DFT results

Within DFT (LDA), ordered Ga₀.₅Al₀.₅N in P3m1 is found to have a volume of 10.7 Å³/atom. ordered Sn₀.₅Si₀.₅O₂ in F4̄3m (P = 5 GPa) was studied in PET-OMat-S (machine-learned potential), where its volume equals 21.8 Å³/atom. Measurements on unstrained Cu2O (Pn-3m) find a volume of 12.96 Å³/atom (diffraction). cuprite (Cu₂O) (uniaxial strain ε = +1% along [111]) was studied in DFT-PBEsol, where its volume equals 12.6 Å³/atom. Co₂OS in P6̄m2 was studied in DFT-r2SCAN, where its volume equals 10.2 Å³/atom. Within PET-OMat-S (machine-learned potential), Fe₇Ni in Cmmm is found to have a volume of 11.4 Å³/atom. Within DFT-PBE, Ni₂AlO₄ in Fd3̄m is found to have a volume of 9.7 Å³/atom. Within DFT-r2SCAN, W2MoN3 in Amm2 (+1% biaxial strain in the (001) plane) is found to have a volume of 10.3 Å³/atom. PbGeSSe in Pmn2₁ was studied in PET-OMAD-S (machine-learned potential), where its volume equals 24.1 Å³/atom. Within rVV10, MoReTe₄ in P6̄m2 is found to have a volume of 26.8 Å³/atom. As measured, CaO (Fm-3m) at ambient pressure has a volume of 13.92 Å³/atom (300 K, diffraction). rock salt CaO (P = 8 GPa) was studied in PET-OMAD-S (machine-learned potential), where its volume equals 12.7 Å³/atom. Within MACE-MPA-0 (machine-learned potential), LiPb₂ReO₆ in Fm3̄m is found to have a volume of 12.9 Å³/atom. In experiments on Sr2MgReO6 (I4/mmm), the volume is 12.30 Å³/atom (diffraction). Sr₂MgReO₆ in Fm3̄m was studied in DFT-PBE, where its volume equals 12.7 Å³/atom. Pd₆Ge₂Si in P6̄ ((0001) in-plane biaxial strain of -3.6%) was studied in DFT-PBEsol, where its volume equals 14.4 Å³/atom. Within MACE-MPA-0 (machine-learned potential), TiVO4 in I41md (+1.5% biaxial strain in the (001) plane) is found to have a volume of 10.7 Å³/atom. Within PBE+U, Li₅Sn₂Mn₅O₁₂ in C2 is found to have a volume of 10.6 Å³/atom. Measurements on NbCo2 (Fd-3m) find a volume of 12.95 Å³/atom (diffraction). Within DFT-r2SCAN, C36 Laves phase NbCo₂ is found to have a volume of 12.4 Å³/atom. Within DFT-PBE, MnFe4Pt2Ni3 in Pm (-0.5% uniaxial strain along [010]) is found to have a volume of 12.6 Å³/atom. When Cu (Fm-3m) is measured, the volume is 11.81 Å³/atom (diffraction). fcc Cu was studied in optB86b-vdW, where its volume equals 11.7 Å³/atom. Within PET-OMat-S (machine-learned potential), KLaMg₂O₄ in P4/mmm ((001) in-plane biaxial strain of +1.5%) is found to have a volume of 15.4 Å³/atom. Within DFT-PBEsol, SnZnO2 in P3m1 (at 12 GPa) is found to have a volume of 13.0 Å³/atom. SrTiNi₂Zn in Amm2 ((001) in-plane biaxial strain of +2%) was studied in DFT-r2SCAN, where its volume equals 18.7 Å³/atom. When Cs2TiCl6 (Fm-3m) is measured, the volume is 29.64 Å³/atom (diffraction). Cs₂TiCl₆ in Fm3̄m was studied in DFT (LDA), where its volume equals 26.4 Å³/atom. Within PET-MAD-S 1.6 (machine-learned potential), YAg₄In in F4̄3m ((001) in-plane biaxial strain of -0.5%) is found to have a volume of 20.0 Å³/atom. In the lab, unstrained Sb2Te3 (R-3m) shows a volume of 31.24 Å³/atom (diffraction). Sb₂Te₃ in R3̄m ((0001) in-plane biaxial strain of +2%) was studied in optB88-vdW, where its volume equals 34.9 Å³/atom. TaNbO₅ in P2/m was studied in DFT-PBEsol, where its volume equals 13.7 Å³/atom. Within DFT-PBE, CuSn3O4 in P4mm (at 3 GPa) is found to have a volume of 16.6 Å³/atom. Within DFT-PBEsol, NaTlIn2C2 in P-6m2 is found to have a volume of 19.8 Å³/atom. ordered GaSe₀.₅S₀.₅ in P3m1 (uniaxial strain ε = -1% along [11̄00]) was studied in PBE+D3(BJ), where its volume equals 23.0 Å³/atom. Within DFT-PBEsol, HfTi₂MoSi₄ in Pmm2 is found to have a volume of 15.1 Å³/atom. Within rev-vdW-DF2, AuScNI in R3m is found to have a volume of 19.0 Å³/atom. YScGaN₃ in P3m1 was studied in PET-OMat-S (machine-learned potential), where its volume equals 12.0 Å³/atom. Within PBE+U, SrV₇O₁₂ in R3̄ is found to have a volume of 11.0 Å³/atom.